Calculations on cubic LiTiCu$_{4}$ [F$\bar{4}$3m] with r²SCAN (remark: without LO-TO splitting) yield a top optical phonon of 359 cm⁻¹.
With r²SCAN, we obtain for monoclinic In$_{2}$Ga$_{2}$AsP$_{2}$Sb [P2] (remark: without LO-TO splitting) a top optical phonon of 312 cm⁻¹.
Calculations on 1T-PtS2 [P-3m1] (-1.5% biaxial strain in the (10-10) plane) with r2SCAN+D3(BJ) (remark: without LO-TO splitting) yield a top optical phonon of 349 cm⁻¹. In the lab, PtS2 (P-3m1) shows a highest zone-centre phonon of 343 cm⁻¹ (film, Raman).
With r²SCAN, we obtain for Ti2AgZnGa2 [P-6m2] (at 12 GPa) (remark: without LO-TO splitting) a top optical phonon of 282 cm⁻¹.